Calculated properties

K4 O12 Te3 Zn1 in R-3m / r2SCAN meta-GGA / average volume per atom 14.4 Å^3/atom
Bi1 Cr2 Gd1 O6 in Pmc21 / r2SCAN meta-GGA / average volume per atom 11.4 Å^3/atom
Pt2 Sn1 Y2 in P4/mbm, without spin polarization / DFT (PBE) / average volume per atom 22.3 Å^3/atom
Al2 Er3 Ni2 Si2 in Amm2 / r2SCAN meta-GGA / average volume per atom 18.8 Å^3/atom
B1 Re1 W1 in P6222, without spin polarization / r2SCAN meta-GGA / average volume per atom 11.8 Å^3/atom
Cl6 Mn1 Tl1 W1 in P-6 / r2SCAN+U / average volume per atom 28.6 Å^3/atom
Cu1 Fe3 Na4 O8 in R-3m / r2SCAN+U / average volume per atom 10.5 Å^3/atom
Al2 Ni3 Y1 in P6/mmm / r2SCAN meta-GGA / average volume per atom 14.7 Å^3/atom
H1 Mn1 Na1 O1 in I212121 / r2SCAN meta-GGA / average volume per atom 13.0 Å^3/atom
Ag1 Li2 P1 S4 in I-42m / r2SCAN meta-GGA / average volume per atom 19.9 Å^3/atom
Cl6 Mo1 Sc1 in P2/m / r2SCAN+rVV10 / average volume per atom 24.1 Å^3/atom
Bi1 Lu1 O8 Ta2 in P2 / r2SCAN meta-GGA / average volume per atom 12.7 Å^3/atom
Au5 Eu1 Na1 Si3 in P4mm / r2SCAN meta-GGA / average volume per atom 19.8 Å^3/atom
lithium borofluoride (LiBF4) in I-4 / r2SCAN meta-GGA / average volume per atom 14.7 Å^3/atom [experiment: LiBF4 (P3121): volume 12.67 Å³/atom (200 K, diffraction)]
Cr1 K2 O3 in C2/c / r2SCAN+U / average volume per atom 15.3 Å^3/atom
In1 Lu1 Pt2 Sc1 in P42/mnm / r2SCAN meta-GGA / average volume per atom 19.9 Å^3/atom
Fe1 I1 Y1 in P-3m1, without spin polarization / r2SCAN+rVV10 / average volume per atom 25.6 Å^3/atom
Eu1 Ga2 in P63/mmc / r2SCAN meta-GGA / average volume per atom 22.2 Å^3/atom [experiment: Eu1 Ga2 (Imma): volume 22.42 Å³/atom (diffraction)]
Be1 Ir1 Si1 V5 in Pmm2, without spin polarization / r2SCAN meta-GGA / average volume per atom 12.4 Å^3/atom
Fe6NiZnC in I-4m2 / r2SCAN meta-GGA / average volume per atom 11.3 Å^3/atom
O6 Si1 Ti2 in P42/mnm / r2SCAN meta-GGA / average volume per atom 9.5 Å^3/atom
I6 Ti1 Zr2 in R-3m / r2SCAN+rVV10 / average volume per atom 31.3 Å^3/atom
B1 Pt2 Sc1 in P6222 / DFT (PBE) / average volume per atom 15.3 Å^3/atom
Ga8 Ni7 in R3 / DFT (PBE) / average volume per atom 13.4 Å^3/atom